Calculated properties

## MoS2, sheet
HSE06@PBE results
calculated direct gap Eg,dir: 2.166 eV

## SnGeTe2 (space group C2/m), R-3m order
DFT-PBE results
cell volume per atom: 29.9 Å³/atom

## Rb2Ni3S4 (space group Fmmm)
DFT-PBEsol results
calculated band-gap energy: 0.70 eV

## In6P5As (space group P3m1)
DFT-PBEsol results
wavenumber of the lowest-lying optical phonon at the Brillouin zone centre (negative if imaginary): 31.34 cm^-1

## Cu₇MnSb₄ (space group Amm2, #38)
DFT-PBE results
average DOS within approximately ±0.4 eV of the Fermi level: 0.398 states/eV per atom
spin polarization ratio near the Fermi energy: -15.54 %
largest local magnetic moment (spin contribution): 3.157 μ_B

## ZnCaO₂ (space group P3m1, #156), -1% biaxial strain parallel to (0001)
rigid-ion Morse (force field) results
cell volume per atom: 11.1 Å³/atom

## SnSi₅C₆ (space group P3m1, #156), -3% uniaxial strain parallel to [0001]
HSEsol results
calculated direct gap Eg,dir: 3.265 eV

## zinc-blende AlAs, -1.5% biaxial strain parallel to (001)
DFT-PBE results
wavenumber of the lowest-lying optical phonon at the Brillouin zone centre (negative if imaginary): 351.2 cm^-1
ε∞ (isotropic average): 9.474
experiment: unstrained AlAs (F-43m): electronic permittivity 8.16

## cerussite (PbCO3) (space group Pnma), +2% biaxial strain in the (001) plane
DFT-PBE results
strain energy Es: 1.710 meV/atom
mean in-plane normal stress in the tension-positive convention: 1.108 GPa

## hcp Sc (space group P6₃/mmc, #194)
rVV10 results
average DOS within approximately ±0.2 eV of the Fermi level: 2.038 states/eV per atom
average band velocity magnitude at EF: 2.290 10⁵ m/s

## Pt₆Pd₂GeSi₇ (space group Pm, #6)
DFT-PBEsol results
ΔHf: -0.69 eV/atom

## Cd3Ga2O6 (space group R3m), -1.5% uniaxial strain along [11-20]
DFT-PBEsol results
average lateral strain: 0.685 %

## BaSrSi4 (space group I-4m2)
DFT-PBE results
calculated band-gap energy: 0.00 eV

## Ni₂PtIrSi₄ (space group Pm, #6), -1.2% biaxial strain parallel to (100)
DFT-PBEsol results
average DOS within approximately ±0.2 eV of the Fermi level: 0.263 states/eV per atom
strain energy Es: 4.214 meV/atom
mean in-plane normal stress in the tension-positive convention: -3.975 GPa

## AlB₅N₆ (space group Amm2, #38)
r²SCAN+D3(BJ) results
calculated band-gap energy: 2.88 eV

## ZrHfSe₂Te₂, 2D sheet, +3% equibiaxial in-plane strain
DFT-PBE results
strain energy Es: 14.95 meV/atom
mean normal membrane stress (tension positive): 1.786 N/m

## CsGeI2Br (space group Pmm2)
DFT-PBE results
cell volume per atom: 40.7 Å³/atom

## YPtSb (space group F-43m), +2% biaxial strain in the (001) plane, other dimensions held
PET-OMat-S (machine-learned potential) results
remark: without LO-TO splitting
ω_max(Γ): 167 cm^-1

## SnZrSr₂O₆ (space group P4/m, #83), -1% biaxial strain parallel to (110)
PET-OMat-S (machine-learned potential) results
strain energy Es: 2.913 meV/atom
mean in-plane normal stress in the tension-positive convention: -3.374 GPa

## PtZrSe₂Te₂, 2D sheet, +3% equibiaxial in-plane strain
revTPSS results
remark: doubtful
electron affinity: 4.57 eV

## TiSrO₃ (space group R3m, #160), +0.75% biaxial strain parallel to (112̄0)
DFT-PBE results
wavenumber of the lowest-lying optical phonon at the Brillouin zone centre (negative if imaginary): 106.1 cm^-1
ε∞ (isotropic average): 5.779
direction-averaged n(0): 2.404
experiment: unstrained TiSrO3 (cubic perovskite, Pm-3m): refractive index 2.38 (at 633 nm, 298 K); unstrained TiSrO3 (perovskite, Pm-3m): electronic permittivity 5.2

## W₃Ta (space group Pm3̄n, #223), -1% biaxial strain parallel to (110)
EAM (force field) results
cell volume per atom: 16.5 Å³/atom

## Cr₃Mo₃Si₂ (space group R32, #155), -1.5% uniaxial strain parallel to [0001]
DFT-PBEsol results
cell volume per atom: 12.8 Å³/atom

## MnS (space group P6₃/mmc, #194)
DFT-PBE results
remark: not the ground state
average DOS within approximately ±0.2 eV of the Fermi level: 0.667 states/eV per atom
average band velocity magnitude at EF: 3.459 10⁵ m/s
spin polarization ratio near the Fermi energy: 21.73 %
largest local magnetic moment (spin contribution): 3.792 μ_B
experiment: MnS (α, Fm-3m): ordered moment 5 μB (for Mn, 4.2 K)